Within MACE-MPA-0 (machine-learned potential), RuCoSi2 (P4/mmm) is found to have an incompressibility of 264 GPa.
Within SevenNet-l3i5 (machine-learned potential), Fe$_{2}$PtPd (Pmmm, No. 47) is found to have an incompressibility of 157 GPa.
Within PET-OMAD-S (machine-learned potential), In$_{4}$AlP$_{4}$As (R3m, No. 160) is found to have an incompressibility of 64 GPa.
In$_{3}$Al$_{2}$GaN$_{6}$ (P31m, No. 157) was studied in DFT (r2SCAN), where its incompressibility equals 165 GPa.
Within MACE-MPA-0 (machine-learned potential), TaNbP2 (Pc) is found to have an incompressibility of 214 GPa.
Within Stillinger-Weber (force field), Cd$_{3}$ZnSe$_{2}$Te$_{2}$ (Cmm2, No. 35) is found to have an incompressibility of 52 GPa.
HfZr$_{2}$Ti$_{2}$N$_{5}$ (R3m, No. 160) was studied in SevenNet-l3i5 (machine-learned potential), where its incompressibility equals 256 GPa.
Within DFT-PBEsol, rock-salt ZnO (Fm-3m) is found to have an incompressibility of 184 GPa. Experiment gives it a bulk modulus of 194 GPa (powder, 300 K, high-pressure X-ray diffraction).
Within Stillinger-Weber (force field), Cd$_{3}$ZnSeS$_{3}$ (Pmm2, No. 25) is found to have an incompressibility of 65 GPa.
LiZnPTe$_{3}$Se (P1, No. 1) was studied in PET-OMAD-S (machine-learned potential), where its incompressibility equals 20 GPa.
Se$_{5}$S$_{4}$ (P1, No. 1) was studied in MACE-MPA-0+D3(BJ) (machine-learned potential) (remark: doubtful: it relaxed to a cell whose proportions differ from the given one's by over 8%), where its incompressibility equals 18 GPa.
InGa$_{4}$As$_{4}$P (I$\bar{4}$, No. 82) was studied in GFN1-xTB (tight binding), where its incompressibility equals 62 GPa.
In4Al3GaS4Se4 (Pm) was studied in MACE-MPA-0+D3(BJ) (machine-learned potential), where its incompressibility equals 30 GPa.
Within PET-OMAD-S (machine-learned potential), Pb$_{2}$SeS (P4/mmm, No. 123) is found to have an incompressibility of 50 GPa.
Within DFT-PBEsol, ThRu2Ge2 (I4/mmm) is found to have an incompressibility of 169 GPa.
Sn3ZnO4 (Pm-3m) was studied in MACE-MPA-0 (machine-learned potential), where its incompressibility equals 99 GPa.
Within SevenNet-l3i5 (machine-learned potential), ScAlO$_{3}$ (R3c, No. 161) is found to have an incompressibility of 185 GPa. In experiments on ScAlO3 (orthorhombic perovskite, Pnma), the bulk modulus is 232 GPa (298 K).
Within DFT-PBE, PbCdTe$_{2}$ (R$\bar{3}$m, No. 166) is found to have an incompressibility of 42 GPa.
Within DFT-PBE, K2LiAs (Cmcm) is found to have an incompressibility of 16 GPa.
Within SevenNet-0 (machine-learned potential), IrPt$_{2}$Pd$_{2}$Ni$_{3}$Si$_{4}$ (Pm, No. 6) is found to have an incompressibility of 193 GPa.
W$_{2}$Mo$_{2}$S$_{7}$Se (Pm, No. 6) was studied in PBE+D3(BJ), where its incompressibility equals 62 GPa.
Within DFT-PBEsol, SnSi$_{3}$C$_{4}$ (P$\bar{4}$3m, No. 215) is found to have an incompressibility of 196 GPa.
Within DFT-PBEsol, B1 AlAs is found to have an incompressibility of 89 GPa. As measured, AlAs (zincblende, F-43m) has a bulk modulus of 77 GPa.
Within DFT-PBE, Al$_{2}$PAs (R3m, No. 160) is found to have an incompressibility of 75 GPa.